LDA predicts that the (11-20) surface of Mg2Cd2S3Te (space group P3m1) (4.2 Å film) has a computed band gap of 2.82 eV.
r2SCAN gives a double perovskite Ca2CrSbO6(010) slab (8.3 Å slab) a computed band gap of 0.00 eV.
BEEF-vdW predicts that the (0001) surface of MgAg3 (space group P63/mmc) (7.1 Å film) has a computed band gap of 0.00 eV.
LDA gives the (10-10) surface of MgRuAs (space group P-62m) (11.6 Å film) a computed band gap of 0.00 eV.
PBEsol predicts that WCr (space group P4/nmm) has a computed band gap of 0.00 eV.
HSE06 predicts that HgZn2S2Se (space group P3m1) has a computed band gap of 1.57 eV.
Experimentally, TaTe2 (C2/m) has a band gap of 0 eV (metallic, no gap). LDA (VWN) predicts that 1T-TaTe2 (space group P-3m1) has a computed band gap of 0.00 eV.
mBEEF gives MgPtPd4 (space group Cmmm) a computed band gap of 0.00 eV.
HSE06 gives a (100) film of YTe2 (about 11 Å thick) a computed band gap of 0.00 eV.
HISS predicts that a film, in (110) orientation, of Ta3W (ca. 9 Å thick, outermost tungsten exchanged for molybdenum) has a computed band gap of 0.00 eV.
vdW-DF2 predicts that a (010) film of Ca2PbSnO6 (about 12 Å thick (on the ordered crystal's own axes)) has a computed band gap of 0.87 eV.
HSE06 predicts that a ScPtAl(001) slab (space group Pnma) (3.8 Å slab) has a computed band gap of 0.00 eV.